When MgO is calculated with PBEsol, the volume per atom is 9.3 A^3/atom. As measured, it has a volume of 9.34 Å³/atom (296 K, diffraction).
We ran r2SCAN on alpha-Sn [Fd-3m] (ε_[111] = -2%, uniaxial) and found that its volume per atom is 35.0 A^3/atom. In the lab, unstrained Sn (Fd-3m) shows a volume of 34.19 Å³/atom (diffraction).
We ran PET-MAD-S 1.6 (machine-learned potential) on rock-salt PbSe [Fm-3m] (-3% uniaxial strain along [001]) and found that its volume per atom is 28.9 A^3/atom. Experimentally, unstrained PbSe (Fm-3m) has a volume of 28.67 Å³/atom (298 K, diffraction).
We ran PET-MAD-S 1.6 (machine-learned potential) on B2AsSb [P-4m2] (ε_biax = +2.4% in the (001) plane) and found that its volume per atom is 16.3 A^3/atom.